DFT results

With SevenNet-l3i5 (machine-learned potential), we obtain for the (11-20) surface of Ge2SiC (P3m1) (5.4 Å film) a surface energy γ of 0.78 J m⁻². With PBEsol+SOC, we obtain for the (11-20) surface of In2PSb (R-3m) (7.9 Å film) a vacuum work function of 4.56 eV. Calculations on the (110) surface of NbW6 (C2/m) (8.8 Å film) with PBEsol yield a vacuum work function of 4.35 eV. With PBE, we obtain for the (100) surface of HfTiC (Cmmm) (3.5 Å film) an electronic density of states near the Fermi level (within about 0.2 eV) of 1.479 states/eV per atom. With LDA, we obtain for a (101)-oriented Ta$_2$Si surface (I4/mcm, no. 140) (d$_{slab}$ = 7.7 Å) a mean nearest-neighbour distance of 2.547 Å, a slab thickness between the outermost nuclei of 6.181 Å and a shortest interatomic distance d$_{min}$ of 2.470 Å. With PBE, we obtain for a neutral C-on-Si antisite (next to 4 C) in Sn2Si3C4Ge (Cm) (30-atom cell, from the pure elements) an E$_f$ of 4.67 eV. With PBE+D3(BJ), we obtain for a nanosheet of HfTaSe$_2$Te$_2$ (Pm, no. 6) (thickness of 3 layers) an electronic density of states near the Fermi level (within about 0.2 eV) of 0.488 states/eV per atom. With PBE, we obtain for a (11$\bar{2}$0)-oriented NiAl$_3$ surface (R$\bar{3}$m, no. 166) (d$_{slab}$ = 7.2 Å) a vacuum work function of 4.23 eV. Calculations on B$_{C}$ in a sheet of C (dopant: B, 12.5%) with HSE06 yield a vacuum work function of 5.56 eV. With r2SCAN, we obtain for Cd substituting for Na in ilmenite NaBiO3 (R-3) (1 in 6) (remark: doubtful) a c of 15.64 Å and a mean dopant-site bond length (CN = 6) of 2.351 Å. Calculations on a (110)-oriented Hf$_5$CN$_4$ surface (I4/m, no. 87) (d$_{slab}$ = 15.3 Å) with vdW-DF-cx yield an electronic density of states near the Fermi level (within about 0.2 eV) of 0.302 states/eV per atom. With HSE03, we obtain for a nanosheet of SnGeS$_2$Se$_2$ (P2/m, no. 10) (1-layer) an electron affinity of 5.47 eV. Calculations on In$_{Sn}$ in SrSnO$_3$ (R$\bar{3}$, no. 148) (1 out of 6) with revTPSS yield a net μ$_{spin}$ per cell of 1 μB and a maximum site-projected spin moment of 0.140 μB. With PET-OMAD-S (machine-learned potential), we obtain for CaZn$_2$Ge$_2$ (P4/nmm, no. 129) a V/N of 18.7 Å³/atom. In the lab, CaZn2Ge2 (I4/mmm) shows a volume of 19.23 Å³/atom (diffraction). Calculations on the (100) surface of HfGeO4 (Cmmm) (13.1 Å film) with optB88-vdW yield an IP of 8.05 eV. With PBEsol, we obtain for a (11$\bar{2}$0)-oriented MgZn$_2$Te$_3$ surface (P3m1, no. 156) (d$_{slab}$ = 8.7 Å) an electron affinity of 3.41 eV.